r2SCAN+rVV10 run on Mg5ZnO6 in C2/m, +4.5% shear strain between [001] and [010] finished: theoretical bandgap energy = 4.3 eV
SCAN run on Ti2PtAu in P4/mmm, on the lattice of Ti2PtCu finished: N(E) within ~0.2 eV of EF = 1.246 states/eV per atom
PBE+D3(BJ) run on Mo₄S₆SeTe in Pm, No. 6, under an applied pressure of 8 GPa finished: lattice parameter along the a axis = 5.422 Å, b-axis lattice constant = 3.136 Å, unit-cell edge length c = 11.70 Å, mass per unit volume = 6.531 g/cm³, mean NN distance = 2.411 Å, shortest Mo–neighbor distance in the first coordination shell = 2.364 Å
SevenNet-l3i5 (machine-learned potential) run on NbTiO₄ in Imm2, No. 44 finished: wavenumber of the lowest-lying optical phonon at the Brillouin zone centre (negative if imaginary) = 89.29 1/cm
rigid-ion Morse (force field) run on Ba3Sn2TiO9 in P4/mmm, +0.8% biaxial strain in the (100) plane finished: volume = 14 Å^3/atom
SCAN run on PbSiGe6 in Amm2, +0.8% uniaxial strain along [010] (remark: doubtful: the k-mesh, or the interpolation on it, may be too coarse) finished: N(E) within ~0.2 eV of EF = 0.074 states/eV per atom
GGA-PBE run on PbZrNAs in P3m1 finished: ΔHf = -0.5 eV atom⁻¹
PET-OMat-S (machine-learned potential) run on Zn₄CuAs₃ in P6̄m2, No. 187 (remark: without LO-TO splitting) finished: top zone-centre optical mode = 195 1/cm
r2SCAN+D3(BJ) run on BiCuSeCl₂ in Cmcm, No. 63, +0.8% biaxial strain parallel to (001) finished: lattice parameter along the a axis = 4.134 Å, b-axis lattice constant = 12.81 Å, unit-cell edge length c = 8.639 Å, mass per unit volume = 6.134 g/cm³, mean NN distance = 2.607 Å, shortest Cl–neighbor distance in the first coordination shell = 2.799 Å
r²SCAN run on tetragonal platinum(II) oxide finished: volume = 13 Å^3/atom; vs experiment: volume = 12.34 Å³/atom (diffraction)
r²SCAN run on GaSBr in Pmmn, No. 59 (remark: doubtful) finished: average electron effective mass = 0.64 mₑ
r²SCAN run on ZnMn in Pm3̄m, No. 221 finished: magnetic moment = 1.9 μB/atom
TPSS run on MnTiO3 in R3c, at 4 GPa finished: magnetic moment = 0.0 μB/atom
r2SCAN+rVV10 run on Mo in Fm-3m finished: N(E) within ~0.2 eV of EF = 1.237 states/eV per atom, mean Fermi speed = 5.488 10⁵ m/s
GGA-PBEsol run on NiIr₂Pd₃Si₃ in Pm, No. 6 finished: ΔHf = -0.6 eV atom⁻¹
GGA-PBE run on NbMoTe4 in P-6m2 (remark: doubtful: it includes the strain energy of another functional's geometry) finished: ΔHf = -0.3 eV atom⁻¹
GW (G₀W₀@PBE) run on B3 aluminum phosphide finished: theoretical lowest direct bandgap = 4.031 eV; vs experiment: smallest direct gap = 3.62 eV (zincblende, 300 K, excitonic gap, photoluminescence)
PET-OMat-S (machine-learned potential) run on GaIn₂ScN₄ in Cmmm, No. 65, uniaxial strain ε = +0.75% along [001] finished: volume = 12 Å^3/atom
EAM (force field) run on isoferroplatinum (FePt₃) (remark: not the ground state) finished: G_VRH = 78.42 GPa, Hill-averaged Young's modulus = 214.9 GPa, C11 = 346.4 GPa, C12 = 239.4 GPa, C44 = 101.3 GPa, Poisson's ratio from the Hill-averaged bulk and shear moduli = 0.370
GGA-PBEsol run on Cd3HgZn2Te6 in P3m1, at 3 GPa finished: reciprocal of the direction-averaged inverse hole effective mass = 0.124 mₑ
GGA-PBEsol run on CsCl-type SiRu in Pm3̄m, No. 221, -1.6% biaxial strain parallel to (001) finished: volume = 12 Å^3/atom
GGA-PBE run on InGa2P2Sb in Imm2 finished: wavenumber of the lowest-lying optical phonon at the Brillouin zone centre (negative if imaginary) = 79.43 1/cm
PBE+D3(BJ) run on W4Se7Te in Cm, -1.2% biaxial strain in the (100) plane finished: longest Te–X distance (X = first-shell neighbor) = 2.705 Å, lattice strain Δd/d0 of the (100) planes = 0.497 %
GGA-PBE run on wurtzite indium arsenide in P6₃mc, No. 186 finished: volume = 30 Å^3/atom; vs experiment: InAs (F-43m): volume = 27.79 Å³/atom (diffraction)
GGA-PBE run on GaAlIn₂P₃As in Pmm2, No. 25, under an applied pressure of 1 GPa finished: wavenumber of the lowest-lying optical phonon at the Brillouin zone centre (negative if imaginary) = 63.77 1/cm
rev-vdW-DF2 run on SnWS₄ in P6̄m2, No. 187 finished: ΔHf = -0.5 eV atom⁻¹
r²SCAN run on B₂NP in R3m, No. 160 finished: ΔHf = -0.3 eV atom⁻¹
MS2 run on Cd₆SeSTe₄ in C222, No. 21 finished: reciprocal of the direction-averaged inverse hole effective mass = 0.199 mₑ
rev-vdW-DF2 run on CaSnCl4 in P4/nmm, at 3 GPa finished: lattice parameter along the a axis = 5.169 Å, unit-cell edge length c = 10.36 Å, mass per unit volume = 3.606 g/cm³, mean NN distance = 2.722 Å, shortest Ca–neighbor distance in the first coordination shell = 2.855 Å, longest Ca–X distance (X = first-shell neighbor) = 2.981 Å
r²SCAN run on MnHg2Te3 in Cm, +4.5% shear strain between [010] and [001] finished: magnetic moment = 0.0 μB/atom
r²SCAN run on B₄PAs₂Sb in Pmm2, No. 25 (remark: doubtful: it includes the strain energy of another functional's geometry) finished: ΔHf = 0.0 eV atom⁻¹
GGA-PBEsol run on VTaS₅ in Pm, No. 6, under an applied pressure of 12 GPa finished: volume = 15 Å^3/atom